First-principles data

Within r2SCAN+U, Co3MnF12 (space group C2/c) is found to have a V/N of 12.0 Å3/atom.
Experimentally, UN2 (Fm-3m) has a volume of 12.40 Å³/atom (diffraction). Within DFT (r2SCAN), uranium dinitride (space group Pnma) is found to have a V/N of 11.8 Å3/atom.
Within r2SCAN+rVV10, PbYCl5 (space group C2/c) is found to have a V/N of 31.3 Å3/atom.
In experiments on SrF2 (Fm-3m), the volume is 16.26 Å³/atom (diffraction). cubic SrF2 (space group Fm-3m) was studied in DFT (r2SCAN), where its V/N equals 16.2 Å3/atom.
Within DFT (r2SCAN), BaB2C2 (space group P4/mbm) is found to have a V/N of 13.3 Å3/atom.
Measurements on LuTaO4 (P2/c) find a volume of 11.92 Å³/atom (diffraction). Within r2SCAN+rVV10, fergusonite lutetium tantalate (space group C2/c) is found to have a V/N of 11.7 Å3/atom.
Within r2SCAN+rVV10, Co2O(SO4) (space group I41/amd) is found to have a V/N of 11.1 Å3/atom.
Within DFT (r2SCAN), Rb2Zr4O9 (space group R3m) is found to have a V/N of 15.5 Å3/atom.
Within hybrid DFT (HSE06), Ba2Bi2O5 (space group P21/m) is found to have a V/N of 21.8 Å3/atom.
Within DFT (r2SCAN), MgMn3Ni4 (space group Im-3m) is found to have a V/N of 12.6 Å3/atom.
Sr3La2Hf3O12 (space group P1) was studied in r2SCAN+rVV10, where its V/N equals 14.4 Å3/atom.
As measured, BeP2O6 (P21/c) has a volume of 11.51 Å³/atom (diffraction). beryllium metaphosphate (space group C2/c) was studied in r2SCAN+rVV10, where its V/N equals 15.5 Å3/atom.
Within r2SCAN+U, MgMnTc2O6 (space group R3) is found to have a V/N of 11.0 Å3/atom.
yttrium scandate (space group R-3) was studied in DFT (PBE), where its V/N equals 13.3 Å3/atom.
Within DFT (r2SCAN), Mg3SbN (space group P63/mmc) is found to have a V/N of 17.1 Å3/atom.
chromium(II) oxide (space group R-3m) was studied in DFT (r2SCAN), where its V/N equals 11.3 Å3/atom.
Within DFT (PBE), Rb2ZrS3 (space group Cmcm) is found to have a V/N of 31.9 Å3/atom.
BiSiTe3 (space group P-31m) was studied in r2SCAN+rVV10, where its V/N equals 33.7 Å3/atom.
Ba2InTaO6 (space group P4/mmm) was studied in DFT (r2SCAN), where its V/N equals 14.4 Å3/atom.
CsPbO(CO3) (space group Cm) was studied in DFT (r2SCAN), where its V/N equals 18.8 Å3/atom.
Sc7Cl12 (space group R3) was studied in DFT (r2SCAN), where its V/N equals 23.0 Å3/atom.
Within r2SCAN+U, CoVO4 (space group I4/mmm) is found to have a V/N of 10.8 Å3/atom.
La3WN5 (space group I4/mcm) was studied in r2SCAN+rVV10, where its V/N equals 15.6 Å3/atom.
In experiments on Fe2As (P4/nmm), the volume is 13.10 Å³/atom (diffraction). Within DFT (PBE), diiron arsenide (space group P-62m) is found to have a V/N of 12.6 Å3/atom.
Within rev-vdW-DF2, CaTaS3 (space group Cmcm) is found to have a V/N of 20.6 Å3/atom.
Within r2SCAN+U, Cr2V8O11 (space group P-1) is found to have a V/N of 10.2 Å3/atom.
Within r2SCAN+U, Li2CoAlO4 (space group C2/m) is found to have a V/N of 8.0 Å3/atom.
Within DFT (r2SCAN), LiTl3F6 (space group Fm-3m) is found to have a V/N of 15.3 Å3/atom.
cadmium metaborate (space group P21/c) was studied in DFT (r2SCAN), where its V/N equals 10.6 Å3/atom.
Mn5VO8 (space group F-43m) was studied in DFT (r2SCAN), where its V/N equals 11.0 Å3/atom.
NiTa2N2 (space group I4/mmm) was studied in DFT (r2SCAN), where its V/N equals 10.9 Å3/atom.
Cs3AcF6 (space group R-3) was studied in DFT (r2SCAN), where its V/N equals 28.9 Å3/atom.